formula & symmetry & case & method & volume [Å3/atom] & experimental value \\
\hline
HfIr3H & P4mm & - & DFT-r2SCAN & 13 & - \\
BaMnNd$_2$S$_4$Se & I4/mcm, #140 & - & DFT-r2SCAN & 25 & - \\
Ta$_9$W & Cmme, #67 & - & DFT-r2SCAN & 18 & - \\
ReB2-type B$_2$W & - & without spin polarization & DFT-r2SCAN & 10 & B2W (P6/mmm): volume 8.03 Å³/atom (diffraction) \\
BMg$_2$Rh$_2$ & Cmce, #64 & - & DFT-r2SCAN & 14 & - \\
ScSe$_2$Tl & R$\bar{3}$m, #166 & - & r2SCAN+rVV10 & 26 & - \\
BiPtRa & P$\bar{6}$m2, #187 & - & r2SCAN+rVV10 & 32 & - \\
SeTe$_2$ & P2$_1$2$_1$2, #18 & - & DFT-r2SCAN & 37 & - \\